crystal & symmetry & case & observed & theory & remark & result \\
\hline
Zr2TaMn3 & #123 & +1.6% axial strain in the [001] direction & - & optPBE-vdW & - & N(E) within ~0.2 eV of EF 0.976 states/eV per atom; max. atomic spin moment ms 0.697 μ_B; E_strained − E_unstrained 0.249 meV atom⁻¹; axial stress under uniaxial loading (tensile positive) 3.988 GPa \\
Cd3Zn3Se5Te & #156 & (0001) in-plane biaxial strain of -0.8% & - & hybrid DFT (HSE06) & - & conduction-band effective mass 0.12 m_0 \\
Mn2IrNi3Ga2 & #115 & - & - & SevenNet-l3i5 (machine-learned potential) & - & bulk modulus 142 GPa \\
Hg2Sn2AsSb3 & #38 & - & - & hybrid DFT (HSE06) & doubtful: it includes the strain energy of another functional's geometry & formation energy 0.02 eV per atom \\
AuZnInSe3 & #9 & P1 ordering, 71% unlike pairs & - & hybrid DFT (HSE06) & doubtful: it includes the strain energy of another functional's geometry & energy relative to the Cm ordering -1.445 meV atom⁻¹ \\
Co4PdNi & #187 & - & - & HSEsol & - & calculated band-gap energy 0.00 eV \\
ScNbN2 & #164 & - & - & BLYP & - & calculated band-gap energy 0.00 eV \\
InTe-I & - & - & InTe (Fm-3m): volume = 29.22 Å³/atom (diffraction) & r²SCANh & - & V/N 33.2 Å³/atom \\
Ni12In3Sn & #123 & - & - & HSEsol & - & calculated band-gap energy 0.00 eV \\
BaTiRuO6 & #149 & - & - & optPBE-vdW & - & total magnetic moment per atom 0.22 μB/atom \\
HZn2PSe5 & #2 & - & - & DFT (r2SCAN) & - & V/N 25.4 Å³/atom \\
Ag2Cd2InGa & #6 & (001) in-plane biaxial strain of +3.6% & - & SCAN+rVV10 & - & N(E) within ~0.2 eV of EF 0.326 states/eV per atom \\
SnGe2C3Si2 & #1 & (001) in-plane biaxial strain of -2.4% & - & hybrid DFT (HSE06) & - & V/N 13.8 Å³/atom \\
rorisite (CaFCl) & #129 & (001) in-plane biaxial strain of +1.2% & - & hybrid DFT (HSE06) & - & calculated band-gap energy 7.29 eV \\
Pb2HgSSe2 & #107 & - & - & DFT-PBEsol & - & V/N 25.7 Å³/atom \\
Au3CuIn2 & #156 & - & - & optB88-vdW & doubtful: it includes the strain energy of another functional's geometry & formation energy 0.09 eV per atom \\
La2PtSb2 & P63/mmc & - & - & MS0 & doubtful: the average over energy may be far from the value at the Fermi level itself, and can even change the other way & N(E) within ~0.2 eV of EF 0.148 states/eV per atom \\
HfVS3Se & #6 & - & - & hybrid DFT (HSE06) & - & max. atomic spin moment ms 1.127 μ_B \\
C4H10Se & #4 & at p = 3 GPa & - & DD-r²SCANH & - & calculated smallest direct gap 5.883 eV \\
Sn4Pb4SeSTe6 & P-1 & - & - & PET-MAD-S 1.6 (machine-learned potential) & - & isotropic shear modulus μ (Hill approximation) 21.21 GPa; aggregate Young's modulus Y (VRH) 54.30 GPa; Poisson's ratio (Hill) 0.280; polycrystalline longitudinal sound velocity 3.138 km s⁻¹; polycrystalline transverse sound velocity 1.734 km s⁻¹; Debye temperature ΘD from the average sound velocity 181.0 K \\
In3GaNAs3 & R3m & - & - & SCAN+rVV10 & - & N(E) within ~0.2 eV of EF 0.118 states/eV per atom \\
Mn4Fe & #87 & - & - & r²SCAN-L & - & calculated band-gap energy 0.00 eV \\
wolframite-type GaTaO4 & - & (010) in-plane biaxial strain of -2% & - & DFT-PBEsol & - & E_strained − E_unstrained 9.627 meV atom⁻¹; mean biaxial stress (tension positive) -7.294 GPa \\
Mn4N & #221 & (110) in-plane biaxial strain of -1.5% & - & hybrid DFT (HSE06) & - & calculated band-gap energy 0.00 eV \\
CaLa3Te4 & Cmmm & - & - & DFT (r2SCAN) & - & formation energy -1.84 eV per atom \\
C2ZnN2Se2 & #14 & - & - & r²SCAN+D3(BJ) & - & mean bond length between the Zn site and its 4 nearest neighbours 2.284 angstrom \\
BeZnSeTe & #25 & -3% equibiaxial strain in (010), other strain components zero & - & DFT-PBEsol & - & E_strained − E_unstrained 19.86 meV atom⁻¹; mean biaxial stress (tension positive) -5.093 GPa \\
CrCdO6I & P-31c & - & - & DFT (r2SCAN) & - & formation energy -1.27 eV per atom \\
Hf2SeS & #164 & - & - & DFT-PBEsol & - & V/N 17.5 Å³/atom \\
RbAs4N3O6 & #191 & - & - & SOGGA & - & conduction-band effective mass 0.42 m_0 \\
HfZr3STe7 & #156 & (0001) in-plane biaxial strain of -0.8% & - & rev-vdW-DF2 & - & calculated band-gap energy 0.00 eV \\
TaCoSi & #216 & lattice fixed to that of WCoSi & - & DFT (r2SCAN) & - & total magnetic moment per atom 0.00 μB/atom \\